First-principles data

[r2SCAN+U] monoclinic PtNi2F8 (C2/m): E_f = -1.91 eV atom⁻¹
[r²SCAN] monoclinic Rh2La3Ge4 (C2/m): reflectance at 450 nm = 44 %, reflectance at 550 nm = 47 %, reflectance at 633 nm = 51 %, reflectance at 650 nm = 52 %
[r²SCAN] beta-FeTiH (Pmma): Ti magnetic moment = -0.50 μB, Fe magnetic moment = 1.61 μB
[r2SCAN+U] rhombohedral MnTiS3O12 (R3c): highest spin moment in any atom-centred sphere = 4.27 μB, average spin splitting in the highest 1 eV of occupied states = 0.000 eV, splitting between spin-up and spin-down bands averaged over the bottom 1 eV of empty states = 0.001 eV, energy of the most stable non-altermagnetic spin configuration with respect to the most stable altermagnetic one = 0.6 meV per magnetic atom
[r²SCAN] tetragonal PdMg2Sc2 (I4/mmm): hyperbolic window width = 0.00 eV, mean interband ε″ (800–2500 nm) = 34
[r²SCAN] monoclinic Mg7Sc3 (C2/m): shear modulus = 26.1 GPa, Young's modulus = 65.8 GPa, Poisson coefficient = 0.26, calculated density = 2.22 g cm⁻³, bulk modulus −V(∂P/∂V) = 46.5 GPa, universal anisotropy index (5G_V/G_R + K_V/K_R − 6) = 5.0
[r²SCAN] hexagonal Al5NiY3 (P-62m): mean Y Bader volume = 16.4 Å^3, mean Ni Bader volume = 23.5 Å^3, mean Al Bader volume = 21.5 Å^3
[r2SCAN+U] tetragonal AlFeMgO4 (P4_122): minimum Fe–O interatomic distance = 1.89 Å, minimum Al–O interatomic distance = 1.90 Å, minimum Mg–O interatomic distance = 2.04 Å
[r2SCAN+U+rVV10] monoclinic NiAg3Br8 (C2/m): N(E_F) = 0.48 per eV per atom
[r²SCAN] rhombohedral ordered AuGa0.5Al0.5 (R3m): magnitude of the Al quadrupole coupling constant = 5.01 MHz, highest NQR transition frequency for Al = 1.50 MHz
[r2SCAN+rVV10 shifted to the HSE06 gap] orthorhombic La2Te3 (Pnma): long-wavelength refractive index = 3.17, electronic contribution to the dielectric constant = 10.0, refractive index at 589 nm = 3.43, birefringence Δn at long wavelengths = 0.080, optical anisotropy Δn (589 nm) = 0.113, direct-transition absorption onset at α = 1 × 10⁴ cm⁻¹ = 1.26 eV
[r2SCAN shifted to the HSE06 gap] trigonal ReTl2F6 (P-3m1): long-wavelength refractive index = 1.76, electronic contribution to the dielectric constant = 3.10, refractive index at 589 nm = 1.79, birefringence Δn at long wavelengths = 0.031, optical anisotropy Δn (589 nm) = 0.033, constringence = 43
[r2SCAN + SOC] monoclinic Au2K2P2Se6 (C2/m): r2SCAN gap with SOC = 1.24 eV [expt.: band gap = 1.93 eV (powder, 295 K, diffuse reflectance absorption edge)]
[r2SCAN+rVV10] rhombohedral Au3RbCs2Sb2 (R-3m): mean Cs Bader volume = 36.4 Å^3, mean Rb Bader volume = 33.5 Å^3, mean Au Bader volume = 31.2 Å^3, mean Sb Bader volume = 41.2 Å^3
[r2SCAN+U] monoclinic AmMn4La3O12 (Pm): E_f = -2.93 eV atom⁻¹
[r2SCAN+rVV10] monoclinic CuRbCl3 (C2/c): elastic stiffness constant C11 = 38.6 GPa, elastic stiffness constant C12 = 13.2 GPa, elastic stiffness constant C13 = 9.4 GPa, elastic stiffness constant C22 = 40.3 GPa, elastic stiffness constant C23 = 8.6 GPa, elastic stiffness constant C33 = 38.4 GPa
[r²SCAN] CeAc4N5 (I4): calculated electronic band gap = 0.00 eV
[r²SCAN] tetragonal Ga2CuCo (P4/mmm): E_f = -0.10 eV atom⁻¹
[r²SCAN] rhombohedral Bi2Ag4Sr (R-3m): mean Sr Bader volume = 21.0 Å^3, mean Ag Bader volume = 20.5 Å^3, mean Bi Bader volume = 35.0 Å^3
[r²SCAN] In12Ga2Sn5 (C2/m): E_f = 0.08 eV atom⁻¹
[r2SCAN+rVV10] monoclinic CrGeSe4 (C2/m): resistivity–mean free path product along the worst axis = 133 ×10⁻¹⁶ Ω m²
[r²SCAN] trigonal Al6PdCa2 (P-3m1): real part of the dielectric constant at a wavelength of 633 nm = -7.3, imaginary part of the relative permittivity at 633 nm = 17
[r²SCAN] orthorhombic Al2PtIr (Cmmm): E_f = -1.00 eV atom⁻¹
[r²SCAN] orthorhombic SnWTi6 (Amm2): volume = 17.3 Å³ per atom